Simulation summary

Q: What does r2SCAN give for Cd$_{2}$HgZnSe$_{4}$ (cadmium mercury zinc selenide) (Cm, #8) (biaxial ε$_{∥}$ = -0.8%, (001) plane)?
A: The volume per atom is 27.2 Å³/atom.

Task: estimate the HSE06+D3(BJ) result for SnWMoS$_{6}$ (tin tungsten molybdenum sulfide) (Cm, #8) ([010] axis strained uniaxially by -1%).
Answer: calculated min. direct gap 0.969 eV

Q: What does PET-OMat-S (machine-learned potential) give for La$_{3}$FeSn intermetallic (P4mm, #99) (remark: without LO-TO splitting)?
A: The top zone-centre optical mode is 169 cm-1.

Task: estimate the HSE06 result for MgRh2PtB (P4/mmm).
Answer: lowest q = 0 optical phonon frequency ν$_{opt}$ (minus sign if imaginary) 101.9 cm-1

Task: estimate the PBEsol result for CaZnSi (calcium zinc silicide) (Imma, #74).
Answer: K$_{0}$ 69 GPa

Q: What does r2SCAN+SOC give for FrInTe$_{2}$ (francium indium telluride) (P6$_{3}$/mmc, #194)?
A: The electron band mass is 0.32 m₀.

Q: What does vdW-DF2 give for Be2CuAlTe4 (I-42m)?
A: The volume per atom is 27.2 Å³/atom.

Task: estimate the MACE-MPA-0 (machine-learned potential) result for copper nitride (Cu$_{3}$N) (P6$_{3}$22, #182).
Answer: lowest q = 0 optical phonon frequency ν$_{opt}$ (minus sign if imaginary) 78.42 cm-1

Task: estimate the HISS result for Sn$_{2}$Mo$_{2}$SSe$_{7}$ (P3m1, #156) (in the Ti$_{2}$Mo$_{2}$SSe$_{7}$ lattice).
Answer: calculated band gap E$_{g}$ 0.00 eV

Task: estimate the vdW-DF2 result for antiperovskite Sr3PbO (Pm-3m) (-1% biaxial strain in the (110) plane).
Answer: elastic strain energy 1.864 meV/atom and mean in-plane stress σ$_{∥}$ (positive = tensile) -0.972 GPa

Q: What does PBEsol give for Sr$_{4}$Au$_{4}$Bi$_{3}$Sb (strontium gold bismuth antimonide) (P$\bar{4}$3m, #215)?
A: The E$_{f}$ is -0.73 eV atom⁻¹.

Task: estimate the PET-MAD-S 1.6 (machine-learned potential) result for Hg$_{5}$S$_{2}$Se$_{2}$Te (R3m, #160).
Answer: elastic constant C$_{44}$ 11.29 GPa, Voigt-Reuss-Hill Poisson ratio ν$_{VRH}$ 0.369, longitudinal sound speed in the polycrystalline material 2.897 km s⁻¹, transverse sound velocity v$_{t}$ of the polycrystalline aggregate 1.320 km s⁻¹ and Debye temperature derived from elastic moduli 143.6 K

Task: estimate the r2SCAN result for V$_{2}$ZnN (vanadium zinc nitride) (R$\bar{3}$m, #166).
Answer: phonon-limited in-plane resistivity ρ$_{ab}$ at 300 K 22.50 μΩ·cm, 300 K lattice-scattering resistivity along c 19.16 μΩ·cm, λ$_{e}$-ph 0.343 and electronic mean free path at T = 300 K 5.713 nm

Task: estimate the r2SCAN result for ZrTi$_{2}$InC (zirconium titanium indium carbide) (P4/mmm, #123).
Answer: volume per atom 16.5 Å³/atom

Task: estimate the AM05 result for NaAg$_{4}$Br$_{5}$ (sodium silver bromide) (I4/mmm, #139) (remark: doubtful: it includes the strain energy of another functional's geometry).
Answer: E$_{f}$ -0.53 eV atom⁻¹

Task: estimate the r2SCAN result for K$_{2}$CaIBr$_{3}$ (Cm, #8).
Answer: d$_{min}$(I–first shell) 3.110 angstrom and longest I–neighbour distance in the first coordination sphere 3.110 angstrom

Task: estimate the HSE06 result for NbPd2Al (P4/mmm).
Answer: elastic constant C$_{13}$ 165.7 GPa, elastic constant C$_{33}$ 249.5 GPa, elastic constant C$_{44}$ 112.8 GPa, Voigt-Reuss-Hill Poisson ratio ν$_{VRH}$ 0.328, longitudinal sound speed in the polycrystalline material 5.586 km s⁻¹ and transverse sound velocity v$_{t}$ of the polycrystalline aggregate 2.828 km s⁻¹

Q: What does EV93 give for In6P3As2Sb (Pmm2)?
A: The electron band mass is 0.04 m₀.

Q: What does HISS give for V$_{3}$B$_{4}$ (vanadium boride) (Immm, #71) (+2% [100] uniaxial strain, lateral dimensions fixed)?
A: The DOS near E$_{F}$ (about ±0.2 eV) is 0.268 states/eV per atom, the elastic strain energy is 7.338 meV/atom and the uniaxial stress (tension positive) is 14.18 GPa.

Task: estimate the HSE06+D3(BJ) result for La$_{2}$Y$_{2}$TeSe$_{3}$At$_{4}$ (Cm, #8).
Answer: electron band mass 1.18 m₀

Q: What does HSE06 give for orthorhombic PdSn?
A: The volume per atom is 19.3 Å³/atom.
Experimentally, PdSn (Pnma) has a volume of 18.74 Å³/atom (diffraction).

Q: What does HSE06 give for Nb$_{4}$Mn intermetallic (I4/m, #87)?
A: The volume per atom is 16.5 Å³/atom.

Q: What does vdW-DF3-opt2 give for tantalum digermanide (TaGe$_{2}$) (P4/nmm, #129)?
A: The volume per atom is 16.9 Å³/atom.
Experiment gives TaGe2 (P6222) a volume of 15.79 Å³/atom (diffraction).

Q: What does r2SCAN+D4 give for HgMgZnS$_{3}$ (mercury magnesium zinc sulfide) (Cm, #8)?
A: The hole effective mass m$_{h}$* harmonically averaged over directions is 0.471 m₀ and the ΔH$_{mix}$ relative to HgZn$_{2}$S$_{3}$ (R3m) and HgMg$_{2}$S$_{3}$ (R3m) is 6.308 meV/atom.

Q: What does SG4 give for La$_{2}$YFeRu$_{2}$Si$_{6}$ (C2, #5)?
A: The DOS near E$_{F}$ (about ±0.4 eV) is 0.636 states/eV per atom and the ΔH$_{mix}$ relative to La$_{2}$YFe$_{3}$Si$_{6}$ (C2/m) and La$_{2}$YRu$_{3}$Si$_{6}$ (C2/m) is -1.288 meV/atom.

Task: estimate the r2SCAN result for IrGeTe4 (P-1).
Answer: DOS near E$_{F}$ (about ±0.4 eV) 0.429 states/eV per atom and highest zone-center phonon frequency of the computed cell 189.5 cm-1

Task: estimate the Stillinger-Weber (force field) result for ordered CdSe$_{0.2}$Te$_{0.8}$ (I$\bar{4}$, #82).
Answer: elastic constant C$_{44}$ 25.43 GPa, Voigt-Reuss-Hill Poisson ratio ν$_{VRH}$ 0.291, longitudinal sound speed in the polycrystalline material 3.541 km s⁻¹, transverse sound velocity v$_{t}$ of the polycrystalline aggregate 1.922 km s⁻¹ and Debye temperature derived from elastic moduli 199.8 K

Q: What does rSCAN give for ScPt$_{2}$Cu intermetallic (I4/mmm, #139)?
A: The DOS near E$_{F}$ (about ±0.2 eV) is 0.326 states/eV per atom and the Fermi-surface average of v$_{F}$ is 6.603 10⁵ m/s.

Task: estimate the r2SCAN0 result for tantalum pentoxide (Ta$_{2}$O$_{5}$) (Cmmm, #65) (optimized from a Cmmm geometry).
Answer: calculated min. direct gap 5.304 eV
As measured, Ta2O5 (Amm2) has a band gap of 4.0 eV (powder, diffuse reflectance).

Q: What does r2SCAN+rVV10 give for rhodium monophosphide (RhP) (Pnma, #62) (in the CoP lattice)?
A: The DOS near E$_{F}$ (about ±0.2 eV) is 0.272 states/eV per atom.

Task: estimate the r2SCAN+rVV10+SOC result for ordered Sn$_{0.25}$Ge$_{0.75}$ (I$\bar{4}$2d, #122).
Answer: E$_{f}$ 0.03 eV atom⁻¹

Task: estimate the r2SCAN result for Ti$_{3}$TaIn$_{2}$ intermetallic (P4/mmm, #123) (at a pressure of 5 GPa) (remark: without LO-TO splitting).
Answer: top zone-centre optical mode 263 cm-1